smithite (AgAsS2) (space group C2/c)
functional: HSE06
computed bandgap: 2.29 eV
measured: band gap = 1.95 eV (powder, diffuse reflectance absorption edge)

LaMoBO6 (space group P21/c)
functional: r2SCAN
computed bandgap: 4.04 eV

Ta₂Nd₂O₇Cl₂ (space group C2/m)
functional: r2SCAN
remark: 4f levels left out
computed bandgap: 3.67 eV

NbIn₃₁S₃₂ (space group Cm)
functional: HSE06
computed bandgap: 1.40 eV